DFT results

crystal & space group & case & method & remark & result & experiment \\
\hline
SrGeOSe$_{2}$ & P2$_{1}$2$_{1}$2$_{1}$, orthorhombic & (100) slab, 4.6-Å-thick slab & DFT (PBEsol) & - & theoretical minimum direct band gap 2.282 eV & bulk SrGeOSe2 (P212121): band gap 3.16 eV (UV-vis diffuse reflectance) \\
Ga$_{3}$AlP$_{2}$Sb$_{2}$ & R3m, rhombohedral & - & SOGGA & - & DOS within ~0.4 eV of E$_{F}$ 0.061 states/eV per atom & - \\
Hg$_{3}$ZnSe$_{2}$Te$_{2}$ & R3m, rhombohedral & (11$\bar{2}$0) slab, 6.6-Å-thick slab & AM05 & - & theoretical minimum direct band gap 1.204 eV & - \\
CdHg$_{3}$Te$_{4}$ & I$\bar{4}$2m, tetragonal & V$_{\mathrm{Hg}}$[0] defect (site 1 of 2), 32 atoms per supercell, pure elements as reference & hybrid DFT (HSE06) & doubtful: it includes the strain energy of another functional's geometry & formation energy 2.41 eV & - \\